Simulation summary

- KLiMn₂O₄ [No. 12]: r2SCAN+U+rVV10 volume 10.9 Å³/atom
- LuYCl₆ [No. 146]: r2SCAN ρ 3.18 g/cm³, decomposition energy (negative if stable) 1 meV/atom, energy of cohesion 4.63 eV per atom
- Ca₂PtSn [No. 216]: PBE ρ 7.34 g/cm³, energy of cohesion 3.77 eV per atom, density of states at the Fermi level 0.00 per eV per atom
- Ag₅(PO₄)Se [No. 129]: GW (G0W0@r2SCAN) calculated energy band gap 1.53 eV
- Rb2GdCl5 [Cmcm]: r2SCAN+rVV10 volume 30.9 Å³/atom
- NaAu2In [P63/mmc]: r2SCAN volume 21.1 Å³/atom
- LiOsWO₆ [No. 113]: r2SCAN volume 10.8 Å³/atom
- Cu₃NbPdS₄ [No. 23]: r2SCAN+rVV10 volume 17.7 Å³/atom
- LuBi₂O₄Cl [No. 123]: r2SCAN+rVV10 ρ 8.92 g/cm³, decomposition energy (negative if stable) -66 meV/atom, energy of cohesion 5.08 eV per atom
- PdSc₆I₁₀ [No. 2]: HSE06 calculated smallest direct band-gap energy E_g,dir 1.02 eV
- VO(OH) [No. 31]: r2SCAN volume 8.2 Å³/atom
- CsNbO₃ [No. 99]: r2SCAN net magnetization 0.00 Bohr magnetons per atom
- RhVO₄ [No. 59]: r2SCAN calculated energy band gap 0.00 eV
- Mo₂GaC MAX phase: r2SCAN formation energy per atom -0.12 eV per atom
- LiLuPtIn [No. 216]: PBEsol ρ 11.31 g/cm³, density of states at the Fermi level 0.66 per eV per atom
- CaAu₂Ge₂ [No. 139]: r2SCAN K_0 85 GPa
- Nb₂V₃Ir [No. 194]: r2SCAN formation energy per atom -0.37 eV per atom
- Rb₂Gd₃AsS₄ [No. 160]: PBE formation energy per atom -1.77 eV per atom
- Rb₃ZnP₂H [No. 8]: r2SCAN optical dielectric constant calculated with r2SCAN 4.04
- Bi₂Ge₂Te₃Se₂ [No. 164]: r2SCAN+D4 volume 29.0 Å³/atom
- La₃NSe₃ [No. 62], gap: G0W0, wavelength: 589, thickness: 500: G0W0@r2SCAN calculated G₀W₀ quasiparticle gap to which the spectrum is aligned 2.26 eV
- Cr₇Se₉Cl₃ [No. 1]: r2SCAN net magnetization 1.11 Bohr magnetons per atom
- Na4FeO3 [Cc]: r2SCAN volume 14.7 Å³/atom; vs expt.: volume 14.99 Å³/atom (diffraction)
- NiPdPt [No. 186]: PBE volume 14.2 Å³/atom
- NaNiMn₂O₆ [No. 63]: r2SCAN net magnetization 0.00 Bohr magnetons per atom
- YPtCu₄ [No. 216]: r2SCAN ρ 10.42 g/cm³, energy of cohesion 4.64 eV per atom, density of states at the Fermi level 0.67 per eV per atom
- ScIrF₆ [No. 225]: r2SCAN net magnetization 0.00 Bohr magnetons per atom
- CuAsF₅ [No. 4]: PBEsol frontier d-band width 1.28 eV, t_max (frontier d bands) 0.164 eV, number of dimensions spanned by the strong hopping paths 2, energy spread of the frontier d-orbital levels 0.00 eV
- Na₂HgF₄ [No. 55]: r2SCAN formation energy per atom -2.36 eV per atom
- LiAlO2 [P41212]: PBE ρ 2.55 g/cm³, decomposition energy (negative if stable) -88 meV/atom, energy of cohesion 5.54 eV per atom; vs expt.: density 2.55 g/cm³ (γ)
- Cu2GaBS4 [I-42m]: HSE06 formation energy per atom -0.55 eV per atom
- FeCr(BO3)2 [P21/c]: r2SCAN+U maximum magnetic moment on an individual atom 4.05 μ_B, volume magnetization μ_0M 0.00 T, FM stabilisation energy against the most favourable competing order -58 meV per magnetic atom